First-principles data

PET-OMAD-S (machine-learned potential) run on Pt2ZnSn [F-43m], at 12 GPa (remark: without LO-TO splitting) finished: highest optical phonon frequency at Γ = 189 cm-1
DFT (PBEsol) run on Pt2CuAl [P4/mmm, #123] (remark: without LO-TO splitting) finished: highest optical phonon frequency at Γ = 265 cm-1
PET-MAD-S 1.6 (machine-learned potential) run on ordered Sc0.25In0.75N [Pm-3m, #221], ε_[111] = +1.2%, uniaxial (remark: without LO-TO splitting) finished: highest optical phonon frequency at Γ = 497 cm-1
DFT (PBE) run on NaCl-type barium telluride, ε_[001] = +2.4%, uniaxial (remark: without LO-TO splitting) finished: highest optical phonon frequency at Γ = 92 cm-1
PBE+D3(BJ) run on CdHgBr2I2 [P-4m2, #115] (remark: without LO-TO splitting) finished: highest optical phonon frequency at Γ = 168 cm-1
DFT (PBE) run on fluorite titania (remark: without LO-TO splitting) finished: highest optical phonon frequency at Γ = 565 cm-1; vs experimental value: TiO2 (rutile, P42/mnm): highest zone-centre phonon = 826 cm⁻¹ (Raman)
PET-MAD-S 1.6 (machine-learned potential) run on Ga7P4As3 [R3, #146] (remark: without LO-TO splitting) finished: highest optical phonon frequency at Γ = 359 cm-1
SevenNet-0 (machine-learned potential) run on TiVCu3Cd3 [P4mm, #99] (remark: doubtful: it relaxed to a cell whose proportions differ from the given one's by over 8%; without LO-TO splitting) finished: highest optical phonon frequency at Γ = 242 cm-1
r2SCAN meta-GGA run on lithium hydrogen difluoride (LiHF2) [R-3m, #166] (remark: without LO-TO splitting) finished: highest optical phonon frequency at Γ = 1536 cm-1
CHGNet 0.3.0 (machine-learned potential) run on WSeTe, sheet (remark: without LO-TO splitting) finished: highest optical phonon frequency at Γ = 236 cm-1
DFT (PBEsol) run on YScSi2O7 [C2, #5], ε_[100] = +1%, uniaxial (remark: without LO-TO splitting) finished: highest optical phonon frequency at Γ = 1036 cm-1
PET-MAD-S 1.6 (machine-learned potential) run on ZrMoN2 [C2/m] (remark: without LO-TO splitting) finished: highest optical phonon frequency at Γ = 606 cm-1
r2SCAN meta-GGA run on PbBrI, sheet (remark: without LO-TO splitting) finished: highest optical phonon frequency at Γ = 134 cm-1
DFT (PBEsol) run on MnCu2Al Heusler alloy [Fm-3m] (remark: without LO-TO splitting) finished: highest optical phonon frequency at Γ = 291 cm-1
PBE+D3(BJ) run on PtS2 [P-3m1] (remark: without LO-TO splitting) finished: highest optical phonon frequency at Γ = 332 cm-1; vs experimental value: PtS2 (P-3m1): highest zone-centre phonon = 343 cm⁻¹ (film, Raman)
DFT (PBE) run on Pd2SeTe [P-6m2], -1% biaxial strain in the (0001) plane (remark: without LO-TO splitting) finished: highest optical phonon frequency at Γ = 167 cm-1
GFN1-xTB (tight binding) run on Mo4SSe6Te [Pm, #6] (remark: doubtful: it relaxed to a cell whose proportions differ from the given one's by over 8%; without LO-TO splitting) finished: highest optical phonon frequency at Γ = 341 cm-1
DFT (PBEsol) run on Ba2ZrSnO6 [P4/mmm, #123], under biaxial strain of +1% in the (001) plane (remark: without LO-TO splitting) finished: highest optical phonon frequency at Γ = 719 cm-1
PET-OMat-S (machine-learned potential) run on NaKNiF4 [I4mm, #107] (remark: without LO-TO splitting) finished: highest optical phonon frequency at Γ = 459 cm-1
PET-OMat-S (machine-learned potential) run on CuFeS2O8 [C2/m] (remark: without LO-TO splitting) finished: highest optical phonon frequency at Γ = 1091 cm-1
DFT (PBE) run on cubic titanium dihydride (remark: without LO-TO splitting) finished: highest optical phonon frequency at Γ = 1286 cm-1
DFT-LDA run on HgCdSeTe [Pmm2] (remark: without LO-TO splitting) finished: highest optical phonon frequency at Γ = 187 cm-1
DFT (PBEsol) run on MgAl2 [Fd-3m, #227] (remark: without LO-TO splitting) finished: highest optical phonon frequency at Γ = 440 cm-1
DFT (PBEsol) run on ordered In0.5Ga0.5P [P3m1, #156], under biaxial strain of -4.5% in the (0001) plane (remark: without LO-TO splitting) finished: highest optical phonon frequency at Γ = 389 cm-1; vs experimental value: unstrained In0.5Ga0.5P (alloy, F-43m): highest zone-centre phonon = 372 cm⁻¹ (infrared transmission)